* tetragonal Pb<sub>4</sub>AuCo (space group I422): MACE-MPA-0 (machine-learned potential) VRH shear modulus G 13.92 GPa, E<sub>Hill</sub> 38.79 GPa, stiffness matrix element C11 81.89 GPa, stiffness matrix element C12 50.71 GPa, stiffness matrix element C13 47.83 GPa, stiffness matrix element C33 87.52 GPa
* Sn5Ge3O8 (space group Imm2), +1.5% biaxial strain in the (001) plane: rVV10 strain-induced change in total energy 3.919 meV per atom, average in-plane stress (tensile positive) 2.344 GPa
* NbIr3 (space group Pm-3m): RPBE volume per atom 15 Å^3/atom [experiment: volume = 14.75 Å³/atom (diffraction)]
* tetragonal NbRuBa<sub>2</sub>O<sub>6</sub> (space group P4/mmm), +3% uniaxial strain along [110]: WC density of states within about 0.2 eV of the Fermi energy 0.332 states/eV per atom, spin polarization around the Fermi energy -19.93 %, largest atomic spin magnetic moment 0.733 μB
* rhombohedral MnTiO<sub>3</sub> (manganese titanate) (space group R3c): SCAN largest atomic spin magnetic moment 4.417 μB [experiment: ordered moment = 3.9 μB (for Mn, at 2 K, by neutron diffraction)]
* cubic Co<sub>2</sub>W (space group Fd-3m): r2SCAN calculated VBM–CBM gap 0.0 eV
* HoFeGa3 (space group P4/mmm, no. 123): PBE length of lattice vector a 6.348 Å, length of lattice vector c 6.316 Å
* monoclinic MoWS<sub>2</sub>Se<sub>2</sub> (space group Pm): rev-vdW-DF2 volume per atom 19 Å^3/atom
* monoclinic Nb<sub>3</sub>TiO<sub>8</sub> (space group P2/m), on the lattice of TiV3O8: rVV10 density of states within about 0.4 eV of the Fermi energy 0.442 states/eV per atom
* rhombohedral GaBAsSb (space group R3m): PBE (remark: doubtful) density of states within about 0.2 eV of the Fermi energy 0.346 states/eV per atom
* monoclinic AlGaAs<sub>2</sub> (space group Cm), -0.8% uniaxial strain along [100]: GFN1-xTB (tight binding) strain-induced change in total energy 0.423 meV per atom, tension-positive uniaxial stress -0.747 GPa
* tetragonal Pb<sub>2</sub>ZrTiO<sub>6</sub> (PZT 50/50) (space group P4/mmm), at 7.5 GPa: r2SCAN+rVV10 volume per atom 13 Å^3/atom
* tetragonal NbMnNaO<sub>4</sub> (space group P4<sub>3</sub>22): r2SCAN net magnetization 0.0 μB per atom
* In4Ga2P3As3 (space group Cm): PET-MAD-S 1.6 (machine-learned potential) formation energy -0.4 eV per atom
* AuCu3-type In<sub>3</sub>Y (space group Pm-3m): CHGNet 0.3.0 (machine-learned potential) bulk modulus 48 GPa
* monoclinic ZnCa<sub>2</sub>Ge<sub>3</sub>H<sub>2</sub> (space group Pm): PBE volume per atom 18 Å^3/atom